Ga3AlAs4 (Pm), -2% biaxial strain in the (001) plane / PBEsol / average volume per atom: 22.3 A^3/atom
Sr2ScNbO6 (I4/m), +1.5% uniaxial strain along [100] / r2SCAN / average volume per atom: 13.3 A^3/atom
hexagonal tantalum vanadium molybdenum selenide TaVMo2Se8 (P-6m2) / PBE+D3(BJ) / average volume per atom: 20.0 A^3/atom
monoclinic scandium aluminum oxide ScAlO3 (C2/m) / rigid-ion Morse (force field) / average volume per atom: 10.9 A^3/atom [experiment: ScAlO3 (Pnma): volume 9.30 Å³/atom (283 K, diffraction)]
cubic ordered In0.75Ga0.25P (P-43m) / PET-OMat-S (machine-learned potential) / average volume per atom: 25.0 A^3/atom
CaLa2Co2 (C2/c) / PBE / average volume per atom: 26.6 A^3/atom
1T-TiSSe (P3m1) / rev-vdW-DF2 / average volume per atom: 20.2 A^3/atom
BaPbSn2O6 (P4/mmm) / r2SCAN / average volume per atom: 13.8 A^3/atom
trigonal barium zirconium tin oxide Ba3ZrSn2O9 (P-3m1) / MACE-MPA-0 (machine-learned potential) / average volume per atom: 14.9 A^3/atom
orthorhombic Cd3CTe (Pmmm), at 1 GPa / PET-OMAD-S (machine-learned potential) / average volume per atom: 21.8 A^3/atom
β-Sn, -1% biaxial strain in the (001) plane / PW91 / average volume per atom: 28.5 A^3/atom [experiment: unstrained Sn (I41/amd): volume 27.06 Å³/atom (298 K, diffraction)]
w-BN (P63mc), +3% biaxial strain in the (0001) plane / PBE / average volume per atom: 6.3 A^3/atom [experiment: unstrained BN (F-43m): volume 5.91 Å³/atom (diffraction)]